DFT results

We ran GGA-PBEsol on the (001) Hf2TiN3 surface [No. 71] (14.0 Å film) and found that its surface energy per unit area is 3.15 J/m^2.
We ran PET-MAD-S 1.6 (machine-learned potential) on the (100) Zr2Ga surface [No. 140] (13.2 Å film) and found that its surface energy per unit area is 2.16 J/m^2.
We ran optB88-vdW on Br(i)⁰ in Li4Cl3Br [No. 12] (under +3% of biaxial strain in the (001) plane ({311} on the underlying cubic axes), 32-atom cell, from the pure elements) (remark: doubtful: it includes the strain energy of another functional's geometry) and found that its defect formation energy is 2.34 eV.
We ran GGA-PBE on O3-type sodium chromium disulfide and found that its total magnetic moment per atom is 0.75 μB per atom.
We ran HSE06 hybrid DFT on a sheet of ZrSnS4 [No. 10] (2 layers) and found that its computed minimum vertical band gap is 1.789 eV.
We ran r2SCAN meta-GGA on B(As)⁰ in cristobalite-type boron arsenate (30-atom cell, from the pure elements) and found that its defect formation energy is 0.91 eV.
When Cl substituting for N in Ti4C3N [R-3m] (1 in 4) is calculated with GGA-PBEsol, the mean density of states in a window of roughly ±0.4 eV centred on E_F is 0.274 states/eV per atom.
We ran DFT-LDA on S(i)⁰ in Mg3ZnS2Te2 [No. 35] (32-atom cell, from the pure elements) (remark: doubtful: it includes the strain energy of another functional's geometry) and found that its defect formation energy is -0.05 eV.
When Mg2CdSnO4 [Pm] is calculated with DFT-LDA, the computed maximum bandgap in the neighbourhood of the Fermi energy is 0.499 eV and the computed electronic gap between occupied and empty levels is 0.499 eV.
When a sheet of 4H-cadmium iodide (3 layers) is calculated with r2SCAN+D3(BJ), the ⟨d_NN⟩ is 3.002 Å, the thickness between the outermost atoms is 17.34 Å and the average interlayer spacing is 6.943 Å.
We ran GGA-PBE on a neutral S interstitial in Mg8S4Se3Te [P3m1] (48-atom cell, from the pure elements) and found that its defect formation energy is 0.90 eV.
We ran SevenNet-0 (machine-learned potential) on CsBiF6 (cesium hexafluorobismuthate) [No. 148] and found that its cell volume per atom is 20.8 Å^3/atom. Experimentally, it has a volume of 18.78 Å³/atom (diffraction).
When AuIn2Sn2 [No. 41] is calculated with GGA-PBE (remark: doubtful: it includes the strain energy of another functional's geometry), the enthalpy of formation is -0.08 eV atom⁻¹.
When a sheet of MoReS2Se2 [No. 8] (1 layer) is calculated with DFT-LDA, the mean density of states in a window of roughly ±0.2 eV centred on E_F is 0.481 states/eV per atom.
When Ni3Cu3Sn2 [No. 25] is calculated with GGA-PBE, the mean density of states in a window of roughly ±0.4 eV centred on E_F is 0.528 states/eV per atom.
When the (001) Ti2Pd3 surface [No. 63] (9.3 Å film) is calculated with MACE-MPA-0 (machine-learned potential), the surface energy per unit area is 1.43 J/m^2.
When the (010) ZrTaN2 surface [No. 12] (7.6 Å film) is calculated with DFT-LDA (remark: doubtful: it includes the strain energy of another functional's geometry), the surface energy per unit area is 3.03 J/m^2.
We ran PBE+rVV10L on a (100) film of TaAsP (about 12 Å thick (on the ordered crystal's own axes), with Bi for the outermost As) and found that its work function is 4.46 eV.
When the (100) Na2PdAs2 surface [No. 63] (12.0 Å film) is calculated with GGA-PBE, the EA is 2.98 eV.
We ran revPBE+D3(BJ) on a neutral La vacancy in LaTeCl [Pnma] (24-atom cell, from the pure elements) (remark: doubtful: it includes the strain energy of another functional's geometry) and found that its defect formation energy is 7.36 eV.
We ran GW (G0W0 from PBE) on MgBr2 (magnesium bromide) [No. 12] and found that its computed band gap is 6.55 eV. Experiment gives MgBr2 (P-3m1) a band gap of 8.2 eV.
When W(Li) in LiNiZn2 [No. 225] (25% W) is calculated with DFT-LDA, the mean density of states in a window of roughly ±0.4 eV centred on E_F is 0.435 states/eV per atom.
When the (010) Fe3CoPtNi surface [No. 38] (7.4 Å film) is calculated with GGA-PBE, the work function is 4.67 eV.
When InP (indium phosphide) is calculated with PBE+D3, the computed band gap is 0.42 eV. In experiments on InP (F-43m), the band gap is 1.35 eV (300 K).
When the (11-20) MgHgO2 surface [No. 156] (8.4 Å film) is calculated with GGA-PBEsol, the surface energy per unit area is 0.64 J/m^2.
When Al(Pd)⁰ (next to 6 Al, 2 Pd and 4 Sc) in Sc2Pd3Al3 [No. 115] (32-atom cell, from the pure elements) is calculated with r2SCAN meta-GGA (remark: doubtful: it includes the strain energy of another functional's geometry), the defect formation energy is 0.26 eV.
When the (111) δ-titanium hydride surface (7.7 Å film) is calculated with GGA-PBE, the computed band gap is 0.00 eV. In experiments on bulk TiH2 (Fm-3m), the band gap is 0 eV (metallic, no gap).
We ran GGA-PBE on Ti4HgPbC2 [No. 187] and found that its mean density of states in a window of roughly ±0.4 eV centred on E_F is 0.510 states/eV per atom.
We ran GGA-PBEsol on v(Zr)⁰ in HfZrO4 (HZO) [No. 115] (24-atom cell, from the pure elements) and found that its defect formation energy is 16.47 eV.
We ran GGA-PBEsol on Li3P (lithium phosphide) [No. 191] and found that its electron effective mass is 0.38 m0.
When the (100) surface of FeCoNi [C2/m] (6.0 Å film) is calculated with GGA-PBEsol, the ⟨d_NN⟩ is 2.444 Å, the extent of the slab's atomic coordinates along the surface normal is 3.998 Å and the minimum atomic pair distance r_min is 2.435 Å.
We ran GGA-PBEsol on Ba2Bi2O2Se3 [No. 12] and found that its lowest zone-center optical phonon frequency (negative if imaginary) is 50.28 1/cm.